First-principles data

AM05 run on CaPt3B (P4mm) finished: density of states within about 0.2 eV of the Fermi energy = 0.331 states/eV per atom
SCAN run on HfTiNiSi3 (Amm2) finished: density of states within about 0.2 eV of the Fermi energy = 0.663 states/eV per atom
DFT-HSE06 run on AgCl6CuNaSc (R3) finished: mass density = 3.142 g/cm³, average nearest-neighbor distance = 2.440 Å, a-axis length = 6.697 Å, c lattice constant = 18.45 Å, average distance between Ag and its 6 nearest neighbours = 2.836 Å, average distance between Cu and its 6 nearest neighbours = 2.936 Å
OFR2 run on AuGa2Zr (P4/mmm) finished: formation enthalpy = -0.55 eV/atom
PET-OMat-S+D3(BJ) (machine-learned potential) run on ZrPb2S5Se (P3m1) finished: C44 = 3.74 GPa, ν_VRH = 0.330
GW (G₀W₀@r2SCAN) run on Ga2AlN3 (I-4m2) finished: theoretical bandgap = 4.04 eV [measured: Ga2AlN3 (alloy, P63mc): band gap 4.09 eV (film, photoluminescence peak)]
DFT (LDA) run on RbK2P (Fm-3m) finished: electron effective mass m* = 0.12 m₀
DFT-r2SCAN run on NbCoNiAl (F-43m), at 1.5 GPa finished: density of states within about 0.2 eV of the Fermi energy = 0.680 states/eV per atom, average electron speed at the Fermi level = 2.941 10⁵ m/s, spin polarization ratio near the Fermi energy = -52.49 %, maximum local spin moment = 1.429 Bohr magnetons
DFT-PBEsol run on KGeSb (P3m1) finished: formation enthalpy = -0.25 eV/atom
DFT-PBEsol run on CdKNaTe2 (I-4m2) (remark: doubtful) finished: average high-frequency dielectric constant = 6.714, n_avg (long-wavelength limit, mean over directions) = 2.591
PET-OMAD-S (machine-learned potential) run on Sr2BiI (R-3m) finished: K0 = 21 GPa
DFT-HSE06 run on CSi2Sn5 (P3m1), at 8 GPa (remark: without LO-TO splitting) finished: maximum zone-center phonon frequency (no LO-TO splitting) = 753 cm-1